How well do first-principles methods describe NaAlH4 (I41/a)?

Lattice constant a
- calculated, DFT (r2SCAN): 4.956 Å
- calculated, hybrid DFT (HSE06): 4.977 Å
- calculated, DFT (PBE): 4.998 Å
- calculated, DFT (PBEsol): 4.917 Å
- experiment: 4.98 Å (tetragonal, powder, 8 K, neutron diffraction)
- experiment: 5.024 Å (scheelite type)

Lattice constant c
- calculated, DFT (r2SCAN): 11.04 Å
- calculated, DFT (PBEsol): 10.75 Å
- calculated, DFT (PBE): 11.1 Å
- calculated, hybrid DFT (HSE06): 11.05 Å
- experiment: 11.15 Å (tetragonal, powder, 8 K, neutron diffraction)
- experiment: 11.346 Å

Volume
- calculated, PBEsol+D3(BJ): 10.27 Å³/atom
- calculated, PBE+D3: 11.15 Å³/atom
- calculated, r2SCAN+rVV10: 10.98 Å³/atom
- calculated, r2SCAN+D3(BJ)-ATM: 10.99 Å³/atom
- calculated, DFT (PBE): 11.63 Å³/atom
- calculated, optB86b-vdW: 11.35 Å³/atom
- calculated, PET-OMAD-S (machine-learned potential): 10.99 Å³/atom
- calculated, DFT (PBEsol): 10.83 Å³/atom
- calculated, PBE+D3(BJ): 10.81 Å³/atom
- calculated, DFT (r2SCAN): 11.3 Å³/atom
- calculated, hybrid DFT (HSE06): 11.42 Å³/atom
- calculated, PET-MAD-S 1.6 (machine-learned potential): 11.37 Å³/atom
- calculated, rev-vdW-DF2: 11.37 Å³/atom
- experiment: 11.92 Å³/atom (diffraction)

Formation energy
- calculated, r2SCAN+rVV10: -0.22 eV/atom
- calculated, rev-vdW-DF2: -0.191 eV/atom
- calculated, r2SCAN+D3(BJ)-ATM: -0.218 eV/atom
- calculated, optB86b-vdW: -0.199 eV/atom
- calculated, hybrid DFT (HSE06): -0.175 eV/atom
- calculated, PET-OMAD-S (machine-learned potential): -0.139 eV/atom
- calculated, DFT (PBE): -0.136 eV/atom
- calculated, DFT (r2SCAN): -0.208 eV/atom
- calculated, DFT (PBEsol): -0.145 eV/atom
- experiment: -115.5 kJ/mol, or -0.1995 eV/atom (formation enthalpy, 298 K)
- experiment: -114 kJ/mol, or -0.197 eV/atom (formation enthalpy, 298.15 K)
- experiment: -27 kcal/mol, or -0.195 eV/atom (formation enthalpy, 298 K)
- experiment: -113 kJ/mol, or -0.1952 eV/atom (formation enthalpy)

Highest zone-center phonon (calculated without LO-TO splitting)
- calculated, DFT (r2SCAN): 1814 cm⁻¹
- calculated, hybrid DFT (HSE06): 1810 cm⁻¹
- calculated, PBEsol+D3(BJ): 1773 cm⁻¹
- calculated, DFT (PBE): 1754 cm⁻¹
- calculated, DFT (PBEsol): 1749 cm⁻¹
- calculated, PET-MAD-S 1.6 (machine-learned potential): 1830 cm⁻¹
- experiment: 1762 cm⁻¹ (Raman)

Density
- calculated, optB86b-vdW: 1.32 g/cm³
- calculated, DFT (PBE): 1.28 g/cm³
- calculated, rev-vdW-DF2: 1.31 g/cm³
- calculated, hybrid DFT (HSE06): 1.31 g/cm³
- calculated, DFT (r2SCAN): 1.32 g/cm³
- calculated, r2SCAN+rVV10: 1.35 g/cm³
- calculated, DFT (PBEsol): 1.38 g/cm³
- experiment: 1.28 g/cm³ (tetragonal)